Computed values

crystal, symmetry, system, theory, remark, result, measured
tetragonal Br2 Cl4 Rb2 Zr1, #87, -, r²SCAN+rVV10, -, calculated min. direct gap 3.733 eV, "Br2 Cl4 Rb2 Zr1 (alloy, Fm-3m): optical gap = 3.78 eV (optical band gap)"
ilmenite-type ZnGeO₃, #148, "(10-11) surface, 8.2 Å thick film", HSE, -, IP 8.2 eV, -
tetragonal As1 B5 N2 P2, #119, "Se replacing P, doped with 10% selenium", r²SCAN, -, unit-cell parameter a 3.025 Å; lattice constant c 21.25 Å; avg. dopant–NN distance (4 neighbors) 2.012 Å; atomic volume change ΔΩ/Ω0 0.853 %, -
stannite Cu₂CdGeSe₄, -, "Na replacing Ge, on 1 of 4 sublattice sites", optB88-vdW, -, calculated E_gap (HOMO-LUMO) 0.000 eV, -
trigonal Mg3 O2 Sc9, #164, -, r²SCAN+SOC, -, average DOS within approximately ±0.4 eV of the Fermi level 0.891 states/eV per atom, -
hexagonal Cr1 Se8 Ta3, #187, -, TASK, "not the ground state; doubtful: the cells may be in different spin or electronic states, so their differences needn't come from the stated change", average DOS within approximately ±0.4 eV of the Fermi level 0.226 states/eV per atom; spin polarisation near the Fermi level 42.22 %, -
trigonal Hf1 S6 Se2 Sn3, #156, "neutral Se on the S site (site 5 of 6), 36-atom supercell, referenced to the pure elements", vdW-DF2, doubtful: it includes the strain energy of another functional's geometry, defect formation enthalpy ΔHf 0.8 eV, -
trigonal N1 O2 Ti6, #162, "(11-20) surface, 5.1 Å thick film", HSE, -, average DOS within approximately ±0.2 eV of the Fermi level 0.719 states/eV per atom, -
tetragonal Cu1 Ir1 Ti4, #123, -, GGA-PBEsol, -, average DOS within approximately ±0.2 eV of the Fermi level 0.543 states/eV per atom; arithmetic mean of the Voigt and Reuss shear moduli 77.06 GPa; E_VRH 199.3 GPa; stiffness matrix element C11 275.6 GPa; stiffness matrix element C12 102.5 GPa; stiffness matrix element C13 127.4 GPa, -
rhombohedral Al4 Pt1 Si1, #166, "neutral Al on the Si site, 24-atom supercell, referenced to the pure elements", GGA-PBEsol, -, defect formation enthalpy ΔHf 0.5 eV, -
monoclinic Al1 In1 S2, #12, "I replacing S (2-fold site), on 1 of 16 sublattice sites", optB86b-vdW, -, average DOS within approximately ±0.4 eV of the Fermi level 0.061 states/eV per atom, -
hexagonal In1 N2 Ti4 Zn1, #187, "C replacing N, on 1 of 8 sublattice sites", SevenNet-l3i5 (machine-learned potential), -, substitutional energy 1.7 eV, -
15R-SiC, R3m, "S substituting for C (site 2 of 5), 1 in 35", DFT-LDA, -, calculated largest energy gap near the Fermi level 1.928 eV; calculated E_gap (HOMO-LUMO) 0.000 eV, "undoped SiC (15R, R3m): band gap = 2.9 eV (indirect)"
hexagonal Lu1 O6 Sc1 Y2, #187, "(11-20) surface, 3.6 Å thick film", r²SCAN, -, IP 5.5 eV, -
orthorhombic Pt3 Ti2, #63, "(001) surface, 9.2 Å thick film", MEAM (force field), -, specific surface energy 2.3 J/m², -
Ga8Te3Se5, Cm, "sheet, 2 layers", r²SCAN+D3(BJ), -, average nearest-neighbor distance 2.481 Å; vertical distance between the top and bottom atoms 13.16 Å; average layer spacing d_avg 8.221 Å, -
RbWCl6, R-3m, "(11-20) surface, 9.5 Å film", GGA-PBEsol, -, calculated band gap 0.0 eV, -
orthorhombic Cd1 Mg2 Se5 Zn2, #44, "(100) surface, 6.2 Å thick film", N12, -, electron affinity (EA) 3.4 eV, -
tetragonal Co1 In2 Sc3, #123, "neutral missing Sc atom (12-fold site), 24-atom supercell, referenced to the pure elements", HSE, doubtful: it includes the strain energy of another functional's geometry, defect formation enthalpy ΔHf 1.6 eV, -
monoclinic C1 Mo3 N5 Ta3, #3, -, HSE, -, average volume per atom 10 Å³/atom, -
orthorhombic Br3 Cd1 Tl1, #62, "(001) surface, 7.6 Å thick film", WC, -, IP 6.3 eV, -
Ni5As, C2/m, "(110) surface, 8.1 Å film", GGA-PBEsol, -, WF 5.0 eV, -
NiGaSnSiO6, R3, -, vdW-DF2, doubtful, average volume per atom 12 Å³/atom, -
TaNb3Ti2C6, C2/m, "(110) surface, 8.9 Å film", HLE17, -, calculated band gap 0.0 eV, -